Task: estimate the r²SCAN result for TlGeI3 (R3m) (-0.8% uniaxial strain along [0001]).
Answer: electron band mass 0.32 m₀

Task: estimate the GGA-PBEsol result for Hf2SnGeO8 (Cmmm).
Answer: static k value 18.7

Q: What does SCAN give for the lithium indium oxide LiInO2 (R-3m, no. 166)?
A: The calculated band gap Eg is 2.94 eV.
When LiInO2 (tetragonal, I41/amd) is measured, the band gap is 4.0 eV (powder, UV-vis diffuse reflectance).

Q: What does PET-MAD-S 1.6 (machine-learned potential) give for ZnGeN2 (R3m, no. 160)?
A: The lowest optical-branch frequency at the BZ center (negative for an imaginary mode) is 132.5 cm^-1.

Task: estimate the SevenNet-0 (machine-learned potential) result for V2CO (P-6m2, no. 187).
Answer: elastic constant C44 6.27 GPa and ν_VRH 0.404

Task: estimate the r²SCAN result for the strontium calcium titanium oxide SrCaTi2O6 (P4/mmm, no. 123) (remark: doubtful).
Answer: directionally averaged hole effective mass (harmonic mean) 1.160 m₀

Task: estimate the PBE0@PBE result for LiF2H (R-3m, no. 166) (under biaxial strain of -2% in the (0001) plane).
Answer: calculated lowest direct bandgap 11.35 eV

Q: What does GGA-PBEsol give for a sheet of WReO6 (on the lattice of WMoO6) (remark: doubtful)?
A: The workfunction is 5.91 eV.